Computed values

DFT (r2SCAN) run on KNaSe (P4/nmm) finished: formation energy from the elements = -1.30 eV/atom
DFT-LDA run on Rh5Zn (P4/mmm) finished: formation energy from the elements = -0.10 eV/atom
MS2 run on Cu3GeN (Pm-3m) finished: formation energy from the elements = 0.42 eV/atom
DFT-LDA run on V3Si (P4/mmm) finished: formation energy from the elements = -0.33 eV/atom [lab value: V3Si (Pm-3n): formation enthalpy -163.3 kJ/mol (powder, 298.15 K, fluorine bomb combustion calorimetry)]
LAK run on tin zinc oxide Sn3ZnO4 (Amm2) (remark: doubtful: it includes the strain energy of another functional's geometry) finished: formation energy from the elements = -1.41 eV/atom
DFT (PBEsol) run on D022 TiAl3 (I4/mmm) finished: formation energy from the elements = -0.41 eV/atom [lab value: formation enthalpy -35 kcal/mol (298 K)]
vdW-DF-cx run on HfZrCS (R3m) finished: formation energy from the elements = -1.53 eV/atom
DFT (r2SCAN) run on tantalum niobium nitride TaNb2N3 (Cm) finished: formation energy from the elements = -1.34 eV/atom